At the r2SCAN+rVV10 level, trigonal Se (P3_221, #154) shows a mean atomic volume of 26.8 Å^3/atom. Experimentally, Se (P3221) has a volume of 27.26 Å³/atom (diffraction).
At the DFT-PBEsol level, ordered Sc0.5Al0.5N (P-3m1, #164) (under biaxial strain of +0.75% in the (0001) plane) shows a mean atomic volume of 9.9 Å^3/atom.
At the PBE+D3(BJ) level, AsGaP2Sb2 (P3m1, #156) shows a mean atomic volume of 27.4 Å^3/atom.
According to DFT-PBEsol, NiCu2Al (R-3m) (+2.25% uniaxial strain along [0001]) has a mean atomic volume of 12.1 Å^3/atom.
According to PET-MAD-S 1.6 (machine-learned potential), Ge2Si (C2/m, #12) (under biaxial strain of +1% in the (001) plane) has a mean atomic volume of 22.1 Å^3/atom.
At the DFT-PBE level, ordered Cd0.5Zn0.5MnS2 (Pm, #6) (remark: not the ground state) shows a mean atomic volume of 22.6 Å^3/atom.
According to AM05, ordered In0.2Ga0.8 (P4/nbm, #125) has a mean atomic volume of 20.2 Å^3/atom.
At the optB88-vdW level, Cd6S5Se (P3m1) (+1.6% biaxial strain in the (10-10) plane) shows a mean atomic volume of 27.1 Å^3/atom.
At the PET-OMAD-S (machine-learned potential) level, HfZr2WC4 (Cm) (+1% uniaxial strain along [001]) shows a mean atomic volume of 11.9 Å^3/atom.
At the MEAM (force field) level, AlNi (R-3m, #166) (starting prototype: CuPt) shows a mean atomic volume of 12.8 Å^3/atom. Experimentally, AlNi (Pm-3m) has a volume of 11.96 Å³/atom (diffraction).
According to DFT-PBEsol, O6Pb2SSe (Pm, #6) (under biaxial strain of +2% in the (010) plane) has a mean atomic volume of 15.4 Å^3/atom.
At the PET-OMat-S (machine-learned potential) level, PbHfH6 (R-3m) shows a mean atomic volume of 9.0 Å^3/atom.
According to DFT-PBE, CHfNNb (R3m, #160) (-3% [1-100] uniaxial strain) has a mean atomic volume of 11.4 Å^3/atom.
According to DFT-PBE, ordered W0.75Mo0.25Si2 (C2/m, #12) (pressurized to 2 GPa) has a mean atomic volume of 13.5 Å^3/atom.
According to DFT-PBE, HfO6SiZr (P3m1, #156) has a mean atomic volume of 10.1 Å^3/atom.
At the DFT (r2SCAN) level, ordered Hf1.5Zr1.5CN (Pm, #6) (under biaxial strain of +1.6% in the (010) plane) shows a mean atomic volume of 15.1 Å^3/atom.
According to PET-OMat-S (machine-learned potential), perovskite F3MnTl (+2.25% [001] uniaxial strain) has a mean atomic volume of 16.2 Å^3/atom.
According to DFT-PBEsol, CuZr (Cm, #8) has a mean atomic volume of 16.9 Å^3/atom.
At the DFT (LDA) level, LaNiSi (I4_1md, #109) (under biaxial strain of -3% in the (001) plane) shows a mean atomic volume of 18.7 Å^3/atom.
At the DFT (LDA) level, B3 MgO shows a mean atomic volume of 11.8 Å^3/atom. In experiments on MgO (Fm-3m), the volume is 9.44 Å³/atom (diffraction).
According to PET-MAD-S 1.6 (machine-learned potential), Ge3Mo5 (I4/mcm, #140) has a mean atomic volume of 15.0 Å^3/atom.
According to PET-OMat-S (machine-learned potential), ordered In0.8Ga0.2P0.2As0.8 (R3m, #160) (-1.2% [0001] uniaxial strain) has a mean atomic volume of 27.7 Å^3/atom.
At the RPBE level, hcp Au (relaxed from hcp) shows a mean atomic volume of 18.7 Å^3/atom. In the lab, Au (P63/mmc) shows a volume of 17.77 Å³/atom (diffraction).
At the revPBE level, AuC2N2Rb (R-3, #148) (under biaxial strain of +0.8% in the (0001) plane) shows a mean atomic volume of 29.6 Å^3/atom. Experiment gives unstrained AuC2N2Rb (C2/c) a volume of 22.07 Å³/atom (diffraction).